Calculated properties

Q: What does TM give for Ta3V3N10 (Amm2) (-0.5% biaxial strain in the (001) plane) (remark: doubtful)?
A: The mean electron mass is 0.58 electron masses.

Q: What does PET-OMAD-S (machine-learned potential) give for Ga2Al2N3Sb (Cm)?
A: The shear modulus (Hill average) is 41.06 GPa, the Young's modulus (Hill average) is 106.1 GPa, the Poisson's ratio (Hill average) is 0.292, the longitudinal speed of sound in a polycrystal is 5.531 km/s, the transverse speed of sound in a polycrystal is 2.998 km/s and the elastic Debye temperature is 393.4 K.

Q: What does PBEsol+DMFT give for manganese iron germanide (MnFe6Ge6) (P6/mmm) ([11-20] axis strained uniaxially by +1%)?
A: The largest lasting moment of a d shell in the paramagnet is 3.665 μB and the largest instantaneous moment of a d shell is 3.787 μB.

Q: What does GGA-PBEsol give for CrFe2Ni9 (P4/mmm)?
A: The shear modulus (Hill average) is 113.3 GPa, the Young's modulus (Hill average) is 291.5 GPa, the elastic constant C11 is 322.8 GPa, the elastic constant C12 is 179.4 GPa, the elastic constant C13 is 179.0 GPa and the elastic constant C33 is 324.4 GPa.

Q: What does OFR2 give for ZnY2Pd3 intermetallic (P4/mmm) (remark: doubtful: the k-mesh, or the interpolation on it, may be too coarse)?
A: The density of states within about 0.2 eV of the Fermi level is 0.481 states/eV per atom.

Task: estimate the GGA-PBEsol result for barium strontium chloride (Ba2SrCl6) (P-62m).
Answer: elastic Debye temperature 235.9 K

Q: What does revPBE0 give for gadolinium sodium sulfide (GdNaS2) (R-3m)?
A: The largest spin moment on one atom is 6.857 μB.

Task: estimate the r²SCAN result for niobium titanium oxide (NbTi2O6) (P42/mnm).
Answer: energy of formation -3.2 eV per atom

Q: What does mBEEF give for MnSn2 intermetallic (I4/mcm) ((110) biaxial strain, ε = +2.4%)?
A: The density of states within about 0.2 eV of the Fermi level is 0.633 states/eV per atom, the spin polarisation near the Fermi level is -35.65 % and the largest spin moment on one atom is 3.791 μB.
When unstrained MnSn2 (I4/mcm) is measured, the ordered moment is 2.33 μB (for Mn, neutron diffraction).

Q: What does RPA@PBEsol give for Hf2TlN (R3m) (remark: doubtful: it includes the strain energy of another functional's geometry)?
A: The energy of formation is -0.9 eV per atom.

Q: What does r²SCAN give for In3GaPAs3 (Cm) ((001) biaxial strain, ε = +1%)?
A: The lattice constant a is 14.09 Å, the lattice constant b is 4.246 Å, the lattice constant c is 7.234 Å, the density is 5.227 g/cm³, the mean distance to the nearest neighbour is 2.527 Å and the shortest distance from P to its first shell of neighbours is 2.403 Å.

Q: What does r2SCAN+rVV10 give for Sn2Si5C4Ge3 (R3m) (at 0.5 GPa)?
A: The volume is 16 Å³ per atom.

Task: estimate the r²SCAN result for In4Ga2N3As3 (P3m1) ((0001) biaxial strain, ε = +0.75%).
Answer: lattice constant a 3.822 Å, lattice constant c 19.08 Å, density 5.954 g/cm³, mean distance to the nearest neighbour 2.266 Å, shortest distance from As to its first shell of neighbours 2.384 Å and longest distance from As to its first shell of neighbours 2.669 Å

Q: What does r²SCAN give for URh5Al2 intermetallic (I4/mmm)?
A: The energy of formation is -0.9 eV per atom.

Task: estimate the PET-OMat-S (machine-learned potential) result for titanium niobium vanadium oxide (Ti2NbVO8) (Pmmm).
Answer: volume 11 Å³ per atom

Task: estimate the Stillinger-Weber (force field) result for cadmium mercury sulfide (Cd5Hg3S8) (P3m1).
Answer: lowest optical phonon at the zone centre (negative if imaginary) 26.66 cm⁻¹

Task: estimate the rVV10+SOC result for zirconium vanadium selenide (Zr3VSe8) (R-3m).
Answer: net moment 0.1 μB per atom

Q: What does HSE give for hafnium indium carbide (Hf2In2C) (R-3m) ((0001) biaxial strain, ε = +3%)?
A: The density of states within about 0.2 eV of the Fermi level is 0.287 states/eV per atom, the energy relative to the unstrained cell is 26.95 meV/atom and the mean in-plane stress, positive in tension is 7.005 GPa.

Q: What does r2SCANh give for Cd3Hg3S2Te4 (P3m1)?
A: The theoretical smallest direct gap is 0.189 eV.

Q: What does GGA-PBEsol give for molybdenum copper oxide (MoCuO4) (Cmmm) (remark: doubtful)?
A: The lowest optical phonon at the zone centre (negative if imaginary) is -80.21 cm⁻¹.

Q: What does HSE give for Na3TaSe4 (I-42m) (on the lattice of Na3TaS4)?
A: The mean distance to the nearest neighbour is 2.512 Å and the mean distance from the Se site to its first shell of neighbours is 2.369 Å.

Q: What does GGA-PBEsol give for BeCdZnSe3 (Imm2)?
A: The transverse speed of sound in a polycrystal is 2.227 km/s and the elastic Debye temperature is 264.2 K.

Task: estimate the GGA-PBEsol result for WOs2Ni intermetallic (P4/mmm).
Answer: lowest optical phonon at the zone centre (negative if imaginary) 118.2 cm⁻¹

Task: estimate the GGA-PBEsol result for HP2-SiS2 (remark: doubtful).
Answer: hole mass (harmonic mean over directions) 1.404 m_e

Q: What does r2SCAN+rVV10 give for Co3AgAl4 intermetallic (P3m1)?
A: The volume is 14 Å³ per atom.

Q: What does GGA-PBEsol give for HfTiPt3Ni3 intermetallic (Fmmm)?
A: The density of states within about 0.4 eV of the Fermi level is 0.512 states/eV per atom.

Q: What does HSE06+D3(BJ) give for 2H-VTe2 (P63/mmc)?
A: The net moment is 0.3 μB per atom.

Q: What does SevenNet-0 (machine-learned potential) give for Pd8Zn3 intermetallic (C2/m)?
A: The lowest optical phonon at the zone centre (negative if imaginary) is 42.65 cm⁻¹.

Task: estimate the GGA-PBEsol result for Cu2PbS2Te (Imm2).
Answer: density of states within about 0.2 eV of the Fermi level 0.733 states/eV per atom

Q: What does PBEsol+D3(BJ) give for C6HBr2N3O6 (C2) (at 1.5 GPa) (remark: doubtful)?
A: The hole mass (harmonic mean over directions) is 2.615 m_e.

Task: estimate the r2SCAN+D4 result for Mg4ZnSe5 (R-3m).
Answer: volume 20 Å³ per atom

Q: What does HSE give for Fe7SnAl4 (P-3m1) (on the lattice of Fe7GaAl4)?
A: The theoretical band gap is 0.0 eV.